Calculated properties

[r²SCAN] ScBiSbInO6 (R3, #146), under an applied pressure of 2 GPa (remark: without LO-TO splitting): highest phonon wavenumber at q = 0 (without LO–TO splitting) = 690 cm-1
[r²SCAN] vacancy-ordered double perovskite cesium titanium(IV) chloride: ρ_calc = 3.160 g/cc, mean NN distance = 2.646 Å, lattice parameter a = 10.34 Å, mean interatomic distance between cesium and its 12 nearest neighbouring atoms = 3.664 Å [measured: density = 3.28 g/cm³ (298 K), a = 10.24 Å]
[GGA-PBEsol] europium dicarbide (I4/mmm, #139): lattice parameter a = 3.809 Å, unit-cell parameter c = 6.412 Å, ρ_calc = 6.282 g/cc, mean NN distance = 1.708 Å, min. Eu–1NN distance = 2.567 Å, largest Eu–ligand distance in the first coordination shell = 2.768 Å
[EV93] Sc6AlN7 (scandium aluminum nitride) (R-3, #148): harmonic average of the effective mass of holes over crystal directions = 0.385 m₀